{"formula": "WReO4", "sg": "P21", "xc": "DFT (r2SCAN)", "maximum local magnetic moment [μ_B]": 0.36, "μ_0M_s [T]": 0.00, "absolute DOS spin polarization at E_F [%]": 0.0, "energy change from FM to the most stable non-FM ordering [meV per magnetic atom]": -24}
{"formula": "La4CuMn3O12", "sg": "P-1", "xc": "PBE+U", "magnetization M [μ_B/atom]": 0.50}
{"formula": "YCd4O10B3", "sg": "Cm", "expt.": "volume 11.94 Å³/atom (293 K, diffraction)", "xc": "DFT (r2SCAN)", "mean atomic volume [Å³ per atom]": 11.9}
{"formula": "NiRbO2", "sg": "C2/m", "xc": "r2SCAN+U", "maximum local magnetic moment [μ_B]": 1.09, "μ_0M_s [T]": 0.00, "energy change from FM to the most stable non-FM ordering [meV per magnetic atom]": -8}
{"formula": "RbCr5Se8", "sg": "C2/m", "xc": "DFT (r2SCAN)", "magnetization M [μ_B/atom]": 1.07}
{"formula": "Pb2TeBr2", "sg": "R-3m", "xc": "rev-vdW-DF2", "ΔH_f [eV/atom]": -0.68}
{"formula": "ZrScAs2", "sg": "R-3m", "xc": "DFT (r2SCAN)", "ΔH_f [eV/atom]": -1.45}
{"formula": "NbKSe2", "sg": "P63/mmc", "xc": "hybrid DFT (HSE06)", "calculated E_g (direct) [eV]": 1.43}
{"formula": "Sn2Pt2La", "sg": "C2/m", "xc": "DFT (r2SCAN)", "mean atomic volume [Å³ per atom]": 23.3}
{"formula": "ZnMn3Ba2As4", "sg": "C222", "xc": "DFT (r2SCAN)", "maximum local magnetic moment [μ_B]": 4.05, "μ_0M_s [T]": 0.25, "energy change from FM to the most stable non-FM ordering [meV per magnetic atom]": -342}
{"formula": "aluminum oxychloride (AlOCl)", "sg": "P42/nmc", "case": "gap: HSE06", "xc": "the Bethe-Salpeter equation (on r2SCAN's bands)", "S_1 exciton binding energy (BSE) [eV]": 0.779, "E(first bright exciton) − E(S_1) [meV]": 39, "total oscillator strength of the lowest bright exciton [per nm³]": 1.24, "f_osc (first bright exciton, optimal polarization) [per nm³]": 1.9, "singlet–triplet exchange splitting of the lowest exciton [meV]": 255.6}
{"formula": "LiBaSrPt3", "sg": "R3m", "xc": "rev-vdW-DF2", "mean atomic volume [Å³ per atom]": 20.5}
{"formula": "lithium borocarbide (LiBC)", "sg": "P-6m2", "xc": "DFT (LDA)", "density ρ [g cm⁻³]": 2.25, "electronic DOS g(E_F) [per eV per atom]": 0.048}
{"formula": "ZnAg5Pm", "sg": "P42/mmc", "xc": "DFT-PBEsol", "density ρ [g cm⁻³]": 9.62, "electronic DOS g(E_F) [per eV per atom]": 0.42}
{"formula": "ThY2O4F2", "sg": "P-3m1", "xc": "DFT (r2SCAN)", "mean atomic volume [Å³ per atom]": 13.7}
{"formula": "Al2MnBeO6", "sg": "P-1", "xc": "r2SCAN+U", "ΔH_f [eV/atom]": -2.83}